First-principles data

PBEsol+D3(BJ) run on SrPbAl2O6 (Fm-3m) finished: Debye temperature from elastic constants = 539.9 K
HISS run on AgTl2CrCl6 (010) (C2/m), 13.8 Å thick layer finished: VBM depth below vacuum = 8.00 eV
DFT (PBEsol) run on Ni2Ge3O8 (100) (C2/m), 4.7 Å thick layer finished: E_vac − E_CBM = 4.98 eV
HISS run on Sr2Cu3Ga4Ge (P-4m2) finished: mean density of states in a window of roughly ±0.4 eV centred on E_F = 0.316 states/eV per atom
r2SCAN meta-GGA run on WMoSiGe3 (Amm2), As substituting for Ge (next to 2 Ge, 3 Mo, 3 Si and 2 W), 1 in 18 finished: mean density of states in a window of roughly ±0.4 eV centred on E_F = 0.193 states/eV per atom
DFT (PBEsol) run on KBaBi (P6_3/mmc) finished: Hill-averaged shear modulus G_H = 13.13 GPa, Young's modulus (Voigt–Reuss–Hill average) = 32.97 GPa, single-crystal elastic constant C11 = 41.35 GPa, single-crystal elastic constant C12 = 21.99 GPa, single-crystal elastic constant C13 = 8.28 GPa, single-crystal elastic constant C33 = 43.49 GPa
r2SCAN meta-GGA run on Li2BaGeO4 (100) (I-42m), 5.4 Å thick layer finished: E_vac − E_CBM = 2.31 eV
optB86b-vdW+U+SOC run on Mg3Gd (110) (Fm-3m), 7.7 Å thick layer (remark: not the ground state) finished: maximum spin magnetic moment on a single atom = 7.053 Bohr magnetons, maximum magnitude of the site-projected orbital moment = 0.019 Bohr magnetons
HSE06 hybrid DFT run on Zr10FeSb5 (C2), neutral vacancy on the Zr sublattice (V(Zr)) (15-fold site), supercell size: 32 atoms finished: mean density of states in a window of roughly ±0.4 eV centred on E_F = 0.601 states/eV per atom, spin polarization near the Fermi level = -0.49 %, net magnetic moment of the simulation cell (spin only) = 4.937 Bohr magnetons, maximum spin magnetic moment on a single atom = 3.272 Bohr magnetons
DFT (PBEsol) run on Mn2FeSn (Cmcm) finished: mean density of states in a window of roughly ±0.4 eV centred on E_F = 0.866 states/eV per atom, spin polarization near the Fermi level = 19.55 %, maximum spin magnetic moment on a single atom = 1.721 Bohr magnetons, excess enthalpy over a mechanical mixture of P63/mmc Mn3Sn and P63/mmc Fe3Sn = -15.77 meV per atom
DFT (PBEsol) run on Cr15Sb (I4_1/amd), pair in the far arrangement (remark: doubtful: the cell, or its vacuum, may be too small for this result) finished: pair binding energy (negative = bound) = 0.397 eV
HISS run on SrCu2B2O6 (I4/mcm), neutral F in an interstitial position (F(i)), supercell size: 44 atoms (remark: not the ground state; doubtful) finished: computed widest gap in the density of states around E_F = 1.992 eV
HSEsol run on CaHfN2 (R-3m), Mg-for-Ca substitution (Mg(Ca)), 1 in every 16 substituted finished: computed widest gap in the density of states around E_F = 1.346 eV, computed E_gap (HOMO-LUMO) = 1.346 eV
PET-OMat-S (machine-learned potential) run on CoCu7Al2 (Pm) finished: ΔH_f = -0.01 eV/atom
DFT (PBEsol) run on In2AlGaS3Se, sheet (remark: doubtful) finished: harmonic average of the effective mass of holes over crystal directions = 4.452 m0
r2SCAN meta-GGA run on ordered Cd0.625Zn0.375S0.375Se0.625 (P3m1), Ga-for-Cd substitution (Ga(Cd)) (site 1 of 5), x_Ga = 20% finished: computed E_gap (HOMO-LUMO) = 0.000 eV
HSE06 hybrid DFT run on V4InC2As (11-20) (P-6m2), 6.0 Å thick layer (remark: doubtful: it includes the strain energy of another functional's geometry) finished: γ_surf = 2.36 J/m2
rVV10 run on ordered In0.5Ga0.5Se (Pmm2), isolated sheet, layer number N = 1 finished: ΔH_f = -0.43 eV/atom
r2SCAN meta-GGA run on BaGa2Si2 (Cmcm), neutral vacancy on the Ga sublattice (V(Ga)), 30-atom supercell, referenced to the pure elements finished: formation enthalpy = 1.98 eV
DFT (PBEsol) run on ordered Sc0.2In0.4Al0.4N (Imm2), B-for-Al substitution (B(Al)), 1 in every 10 substituted (remark: doubtful: the cell isn't fully relaxed) finished: ΔE_sub = 2.38 eV
DFT (PBEsol) run on HfTaC2 (R-3m), neutral Ta vacancy, 28-atom cell, from the pure elements finished: formation enthalpy = 6.68 eV
r2SCAN+D3(BJ) run on MoRu4Al3 (P4/mmm), neutral Al antisite on the Ru site (Al(Ru)), 32-atom supercell, referenced to the pure elements finished: formation enthalpy = 0.91 eV
WC run on V2MoRu (P4/mmm), neutral vacancy on the vanadium sublattice (v(V)), supercell size: 32 atoms finished: mean density of states in a window of roughly ±0.4 eV centred on E_F = 0.699 states/eV per atom
DFT-LDA run on BaCuSeF (100) (P4/nmm), 8.3 Å thick layer finished: E_vac − E_CBM = 2.36 eV
vdW-DF-cx run on Hf2Ti4In3 (100) (C2/m), 13.8 Å thick layer finished: mean density of states in a window of roughly ±0.2 eV centred on E_F = 1.000 states/eV per atom
r2SCAN meta-GGA run on VTc (Pm-3m), Fe-for-Tc substitution (Fe(Tc)), 1 in every 16 substituted finished: length of lattice vector a = 2.997 Å, average nearest-neighbor distance at the 8-coordinate dopant site = 2.582 Å, ΔV/V (per-atom volumes) = -0.845 %
DFT (PBEsol) run on RhTeCl, neutral Cl antisite on the Te site (Cl(Te)) in a sheet, 36-atom supercell, referenced to the pure elements finished: formation enthalpy = 0.89 eV
DFT (PBEsol) run on EuRu2As2 (I4/mmm) finished: magnetic moment = 1.37 μB/atom; vs experiment: saturation moment per atom = 1.352 μB (polycrystal, 2 K, SQUID magnetometry in 10 kOe)
DFT (PBEsol) run on TaMoSi (10-10) (P-62m), 11.9 Å thick layer finished: γ_surf = 3.03 J/m2
r2SCAN meta-GGA run on Rh2Co5Ni (R3m), (11-20) surface, 6.4 Å film finished: vacuum work function = 4.44 eV
HSE06 hybrid DFT run on ScHfAg4 (101) (P4/mmm), 13.0 Å thick layer finished: computed band-gap energy = 0.00 eV
DFT (PBEsol) run on CaIr2Si (I41/amd), neutral Ca vacancy, 32-atom cell, from the pure elements finished: formation enthalpy = 4.17 eV